First-principles data

Calculations on K2CoTe2 [Ibam] (spins ferromagnetic) with HSE06 yield a maximum site-projected spin moment of 2.334 μB.
With rVV10, we obtain for Ba$_{2}$ScFeO$_{6}$ [#123] (↑↑ spin arrangement) a maximum site-projected spin moment of 2.445 μB.
Calculations on BiTl2FeO6 [R3] with r²SCANh (remark: not the ground state) yield a maximum site-projected spin moment of 4.120 μB.
With HSE06, we obtain for FeVAs2O8F2 [P-1, no. 2] a maximum site-projected spin moment of 4.282 μB.
With LDA, we obtain for CsOsBr$_{6}$ [#166] (P = 1 GPa) a maximum site-projected spin moment of 1.420 μB.
Calculations on CuGeF$_{4}$ [#15] (P = 6 GPa) with r2SCAN yield a maximum site-projected spin moment of 0.758 μB.
Calculations on SrFeBi2O6 [R3] (+1% uniaxial strain along [0001]) with HSE06 yield a maximum site-projected spin moment of 4.180 μB.
With v2-sregTM, we obtain for MnCoSn$_{2}$ [#191] (uud spin arrangement) a maximum site-projected spin moment of 2.529 μB.
Calculations on EuCuSF [#129] (uniaxial strain ε = -1% along [001]) with PBEsol yield a maximum site-projected spin moment of 6.614 μB, an elastic strain energy of 0.432 meV/atom and a tension-positive uniaxial stress of -0.764 GPa.
With r²SCAN+rVV10, we obtain for iron(III) iodide [#148] (same cell size and shape as RuI$_{3}$) a maximum site-projected spin moment of 3.836 μB.
With HSE06, we obtain for Pb$_{4}$MnSe$_{4}$Te [#82] a maximum site-projected spin moment of 4.546 μB.
With rVV10, we obtain for manganese molybdate [#15] (same cell size and shape as CuMoO$_{4}$) a maximum site-projected spin moment of 3.909 μB.
Calculations on MgNi2O4 [I41/a] (spins alternating (110) planes) with LDA yield a maximum site-projected spin moment of 0.710 μB.
Calculations on MnZnF$_{4}$ [#30] with r2SCAN (remark: not the ground state) yield a maximum site-projected spin moment of 4.398 μB.
With HLE17, we obtain for nickel orthosilicate [#227] a maximum site-projected spin moment of 1.596 μB. Experiment gives Ni2SiO4 (Pnma) an ordered moment of 2.03 μB (for Ni, 2 K, neutron powder diffraction).
Calculations on CuZnP2O7 [C2] with PBEsol yield a maximum site-projected spin moment of 0.643 μB.